First-principles data

Crystal & Space group & Case & Method & Remark & Volume [Å³/atom] & experiment \\
\hline
intermetallic Ni2AgAl4 & R3m & - & BEEF-vdW & - & 14.7 & - \\
GaSeS & P1 & - & r2SCAN & - & 24.4 & - \\
CaPdP (calcium palladium phosphide) & P6_3/mmc & ε_biax = -2% in the (10-10) plane & rMS-RPBEl & - & 19.9 & - \\
NiSeO3 & Pnma & -1.5% biaxial strain in the (001) plane & PBEsol & not the ground state & 10.4 & - \\
YSnGe (yttrium tin germanide) & P6_3/mmc & - & r2SCAN & - & 24.8 & - \\
Sr2CdH6 & I4/mmm & - & MS2 & - & 12.9 & - \\
MnB4 & Immm & spins parallel & PBEsol & - & 7.2 & MnB4 (C2/m): volume = 7.33 Å³/atom (diffraction) \\
Fr3RbCu4 & Pmmm & - & PET-MAD-S 1.6 (machine-learned potential) & - & 40.2 & - \\
Cs3K2AuSb2 (cesium potassium gold antimonide) & R-3m & - & HSE06 & - & 42.0 & - \\
NaS & Cmce & - & PBEsol & doubtful: it relaxed to a cell whose proportions differ from the given one's by over 8% & 21.7 & NaS (R-3m): volume = 26.23 Å³/atom (diffraction) \\
intermetallic SrPd2In & Pmma & - & PBEsol & - & 22.1 & - \\
C3H5N9 & P-1 & - & HSE06+D3 & - & 9.8 & volume = 9.92 Å³/atom (150 K, diffraction) \\
CaAsP2 & P-1 & - & HSE06 & - & 21.5 & - \\
D022 NbPd3 & I4/mmm & ε_biax = +2.4% in the (001) plane & r2SCAN & - & 15.6 & unstrained NbPd3 (I4/mmm): volume = 15.01 Å³/atom (diffraction) \\
intermetallic CeV2 & P6/mmm & - & LDA & - & 17.5 & - \\
intermetallic V2Al & Cmcm & - & PET-OMat-S (machine-learned potential) & - & 14.0 & - \\
Ga2Se2Te & I4_1md & ε_biax = +0.5% in the (100) plane & MS-PBEl & - & 30.4 & unstrained Ga2Se2Te (I41md): volume = 28.26 Å³/atom (diffraction) \\
SbO2 & I41/amd & - & PBEsol & - & 15.5 & SbO2 (Pna21): volume = 12.83 Å³/atom (diffraction) \\
In6GaN2Sb5 & R3m & - & r2SCAN & - & 28.7 & - \\
cyclohexasulfur (S) & - & ε_biax = -0.75% in the (11-20) plane & HSE06+D3 & - & 25.7 & unstrained S (R-3): volume = 23.56 Å³/atom (183 K, diffraction) \\
Mo2WNi3AlGe2 & Pm & - & r2SCAN & - & 13.4 & - \\
Ti5C4 (titanium carbide) & I4/m & - & MACE-MPA-0 (machine-learned potential) & - & 11.3 & - \\
CaSe (calcium selenide) & R-3m & - & vdW-DF-cx & - & 36.7 & - \\
cubic LaAlO3 & Pm-3m & - & r2SCAN & - & 10.8 & volume = 11.11 Å³/atom (diffraction) \\
intermetallic Mg4AuCu2Ga & R-3m & - & HSEsol & - & 16.4 & - \\
CClN & Imm2 & - & r2SCAN+D4 & - & 21.8 & CClN (Pmmn): volume = 21.63 Å³/atom (diffraction) \\
intermetallic WAlCu & I4mm & - & vdW-DF-cx & - & 14.0 & - \\
BeCu2SiTe4 & I-42m & - & mBEEF & - & 24.7 & - \\
YbHg2P2 (ytterbium mercury phosphide) & P-3m1 & - & MACE-MPA-0 (machine-learned potential) & - & 22.8 & - \\
Sc2ZrNiCu2Al3 & Amm2 & ε_biax = +2.25% in the (100) plane & r2SCAN+rVV10 & - & 16.3 & - \\
InAl2GaP3Sb & Pm & - & HSE06 & - & 23.7 & - \\
intermetallic Mg4RuZn3 & P4/mmm & - & PET-OMat-S (machine-learned potential) & - & 17.3 & - \\